Computed values

Al1 Ga1 O3 [R32, No. 155] by HSE06 → computed E_gap 6.1 eV [measured: Al1 Ga1 O3 (alloy, R-3c): band gap = 6.45 eV (film, XPS energy-loss onset)]
Nb3Ga2 [P4/mbm], dilute In solute by r2SCAN → Ga-site substitutional solution enthalpy of In 0.62 eV, solution energy of In on the Ga site at saturation 0.88 eV, relaxation volume of In on the Ga site 7.6 Å^3, In–vacancy binding energy for In on the Ga site 0.37 eV
PON [I212121] by r2SCAN → average volume per atom 12 Å^3/atom
Na1 O6 Sr3 Ta1 [R-3c, No. 167] by an estimate of Ce³⁺'s light (r²SCAN+U ΔSCF and a learned potential's force constants, scaled to measurement) → est. Ce(III) 5d-to-4f transition energy in emission 2.67 eV
Ge1 Ho1 Ni1 [Pnma, No. 62] by r2SCAN → formation enthalpy -0.9 eV/atom
Ge1 Ir1 Se1 [P21/c, No. 14] by HSE06 → computed E_gap 0.7 eV
Ge2 U1 Zn1 [P4/mmm, No. 123] by r2SCAN → total magnetic moment per atom 0.0 μ_B/atom
Co3SnSi2 [P1] by r2SCAN → average volume per atom 12 Å^3/atom
Sr2ZnWO6 [P21/c] by r2SCAN → shear modulus 61 GPa, Young's modulus (Y) 161 GPa
Th3Si2 [P4/mbm] by r2SCAN → shear modulus 52 GPa, Young's modulus (Y) 132 GPa
Ge3 Ti4 V1 [I4/mcm, No. 140], (101) facet by r2SCAN → workfunction 3.9 eV
As1 F32 Ge7 [I-43m, No. 217] by optB86b-vdW (remark: the magnetic order is undecided) → maximum local magnetic moment 0.15 Bohr magnetons, net magnetization 0.02 T